r2SCAN+rVV10 run on YbRhSn (P-62m, hexagonal) finished: volume = 20.5 Å³ per atom; vs expt.: volume = 20.01 Å³/atom (diffraction)
r2SCAN+rVV10 run on Ca2Rh2Sb (C2/c, monoclinic) finished: volume = 21.6 Å³ per atom
DFT-r2SCAN run on K2Pd2Sn (P-3m1, trigonal) finished: volume = 37.2 Å³ per atom
HSE06+D3 run on RbInTe (Cmcm) finished: volume = 36.7 Å³ per atom
r2SCAN+U run on Cu2MoO5 (C2/m, monoclinic) finished: volume = 13.4 Å³ per atom
r2SCANh run on Mg8Cd15SnS24 (P1), no spin finished: volume = 24.6 Å³ per atom
r2SCAN+rVV10 run on Y3HgSe2 (P-3m1, trigonal) finished: volume = 25.0 Å³ per atom
r2SCAN+rVV10 run on CdBe2Se3 (Fdd2, orthorhombic) finished: volume = 20.3 Å³ per atom
DFT-HSE06 run on Ba2HgO3 (R-3m) finished: volume = 22.7 Å³ per atom
DFT-r2SCAN run on GaSi31O64 (C2, monoclinic) finished: volume = 14.4 Å³ per atom
r2SCAN+rVV10 run on Y4Ni3Bi8 (P-42m, tetragonal) finished: volume = 25.1 Å³ per atom
r2SCAN+rVV10 run on HgGa4As4S (R3m, rhombohedral) finished: volume = 23.0 Å³ per atom
DFT-r2SCAN run on Ga2SiSe (Pna21, orthorhombic) finished: volume = 23.2 Å³ per atom
DFT-r2SCAN run on Lu4Zr3O12 (P-1, triclinic) finished: volume = 12.7 Å³ per atom
DFT-r2SCAN run on TaRh2 (Pnma, orthorhombic) finished: volume = 15.1 Å³ per atom
DFT-r2SCAN run on NbWMo (Fmm2, orthorhombic) finished: volume = 16.4 Å³ per atom
r2SCANh run on AlTi15O32 (P-4m2) finished: volume = 11.2 Å³ per atom
DFT-PBEsol run on La23RhAl72 (P-6m2, hexagonal) finished: volume = 21.3 Å³ per atom
r2SCAN+rVV10 run on vacancy-ordered double perovskite Rb2ZrCl6 (Fm-3m) finished: volume = 28.2 Å³ per atom; vs expt.: volume = 29.29 Å³/atom (diffraction)
DFT-HSE06 run on CsAsTeO6 (P312, trigonal) finished: volume = 16.7 Å³ per atom
r2SCANh run on 3C-SiC (F-43m, cubic) finished: volume = 10.3 Å³ per atom; vs expt.: volume = 10.35 Å³/atom (diffraction)
B3LYP run on CaZn15Be16Se32 (I-4, tetragonal) finished: volume = 20.9 Å³ per atom
r2SCAN+rVV10 run on Sc4Ir7Ga6 (Im-3m, cubic) finished: volume = 15.8 Å³ per atom
DFT-r2SCAN run on La2ZnSi (P21/m, monoclinic) finished: volume = 26.9 Å³ per atom
r2SCANh run on Sr16Ge15NbO48 (Fm-3m, cubic) finished: volume = 11.1 Å³ per atom
DFT-r2SCAN run on Y3BBr3 (I4132, cubic) finished: volume = 25.3 Å³ per atom
DFT-r2SCAN run on MgNi2Sn (P63/mmc, hexagonal), spin-restricted finished: volume = 15.3 Å³ per atom; vs expt.: MgNi2Sn (Fm-3m): volume = 14.17 Å³/atom (diffraction)
r2SCAN+rVV10 run on TiSb2 (I4/mcm, tetragonal) finished: volume = 21.4 Å³ per atom; vs expt.: volume = 21.42 Å³/atom (293 K, diffraction)
DFT-r2SCAN run on CuGe12Si16Sb3 (P1) finished: volume = 22.2 Å³ per atom
r2SCAN+rVV10 run on Ag6MgS4 (P42/nmc, tetragonal) finished: volume = 20.6 Å³ per atom
DFT-r2SCAN run on Sr16Sc15GaO40 (Cm) finished: volume = 14.3 Å³ per atom
HSE06+D3 run on Cu2MgGeTe4 (I-42m, tetragonal) finished: volume = 27.1 Å³ per atom